Calculated properties

iron indium sulfide (Fe2InS2) (I4/mmm) | MS-PBEl | mean atomic volume: 17.2 Å³/atom
titanium manganese oxide (Ti3Mn3O) (P-31m), 2/2 superlattice | MACE-MPA-0 (machine-learned potential) | mean atomic volume: 15.7 Å³/atom
NbIrSi (Pnma) | r2SCAN+rVV10+SOC | mean atomic volume: 14.7 Å³/atom [lab value: volume 14.76 Å³/atom (diffraction)]
MgIrRuCoC (Pmm2), 4 + 4 superlattice | DFT (PBEsol) | mean atomic volume: 12.2 Å³/atom
AsCo2PTi (P-3m1), 2/2 superlattice | DFT (r2SCAN) | mean atomic volume: 13.7 Å³/atom
PSbZn (R3m) | DFT (LDA) | mean atomic volume: 19.8 Å³/atom
AuCuF2S2 (P2/m), 1/1 superlattice | rVV10 | mean atomic volume: 17.7 Å³/atom
PdPtSe4 (P21/c), 1 + 1 superlattice | DFT (PBEsol) | mean atomic volume: 19.3 Å³/atom
AgInSTe (R3m) | DFT (PBEsol) | mean atomic volume: 28.6 Å³/atom
Au4TiCu intermetallic (Amm2), 1/1 superlattice | SevenNet-l3i5 (machine-learned potential) | mean atomic volume: 16.9 Å³/atom
Ca2Mg2N6NbTa (P1), 2/2 superlattice | DFT (r2SCAN) | mean atomic volume: 14.0 Å³/atom
TiO2 (I41/amd) | MACE-MPA-0 (machine-learned potential) | mean atomic volume: 24.9 Å³/atom [lab value: TiO2 (P42/mnm): volume 10.39 Å³/atom (300 K, diffraction)]
Cd2SeS (P3m1), 3 + 3 superlattice | DFT (PBEsol) | mean atomic volume: 26.5 Å³/atom
W2IrPt intermetallic (P2/m), 4/4 superlattice | DFT (r2SCAN) | mean atomic volume: 15.1 Å³/atom
MgZr2In intermetallic (P4/mmm) | PET-OMAD-S (machine-learned potential) | mean atomic volume: 21.0 Å³/atom
Au3Sn intermetallic (Imm2) | DFT (r2SCAN) | mean atomic volume: 19.5 Å³/atom
Ca3S4SeSr3Te (P1), 1/1 superlattice | PET-OMat-S (machine-learned potential) | mean atomic volume: 27.7 Å³/atom
NiAs-type AlAs (P63/mmc) | DFT (PBEsol) | mean atomic volume: 18.0 Å³/atom [lab value: AlAs (F-43m): volume 22.67 Å³/atom (diffraction)]
Pt2Ag intermetallic (P-3m1) | DFT (r2SCAN) | mean atomic volume: 15.8 Å³/atom
MgHfZr intermetallic (P2/m), 1/1 superlattice | DFT (r2SCAN) | mean atomic volume: 23.0 Å³/atom
Hg5SSeTe4Zn (P3m1), 1/1 superlattice | DFT (r2SCAN) | mean atomic volume: 31.7 Å³/atom
AlFe3GeSi (Pmma), 2/2 superlattice | DFT (PBEsol) | mean atomic volume: 11.1 Å³/atom
UAsSe (P4/nmm) | SevenNet-0 (machine-learned potential) | mean atomic volume: 22.0 Å³/atom [lab value: volume 22.11 Å³/atom (diffraction)]
magnesium silver arsenide (MgAgAs) (P4/nmm) | DFT (r2SCAN) | mean atomic volume: 19.0 Å³/atom [lab value: MgAgAs (F-43m): volume 20.25 Å³/atom (diffraction)]
Al2AsSb (Cmmm), 3/3 superlattice | DFT (PBEsol) | mean atomic volume: 27.1 Å³/atom
B27-BTi | MACE-MPA-0 (machine-learned potential) | mean atomic volume: 10.5 Å³/atom [lab value: volume 10.67 Å³/atom (diffraction)]
Zr2InGa intermetallic (Cmmm) | DFT (PBEsol) | mean atomic volume: 19.8 Å³/atom
L10 RhV | DFT (PBEsol) | mean atomic volume: 13.2 Å³/atom [lab value: volume 13.58 Å³/atom (diffraction)]
barium aluminum tin hydride (BaAlSnH) (P3m1) | hybrid DFT (HSE06) | mean atomic volume: 24.3 Å³/atom
AsB2P (Pmc21) | hybrid DFT (HSE06) | mean atomic volume: 12.5 Å³/atom
barium strontium zinc silicide (BaSrZn2Si2) (P4mm) | PET-OMAD-S (machine-learned potential) | mean atomic volume: 23.5 Å³/atom
strontium oxide (SrO2) (C2/c) | hybrid DFT (HSE06) | mean atomic volume: 15.2 Å³/atom [lab value: SrO2 (I4/mmm): volume 13.76 Å³/atom (diffraction)]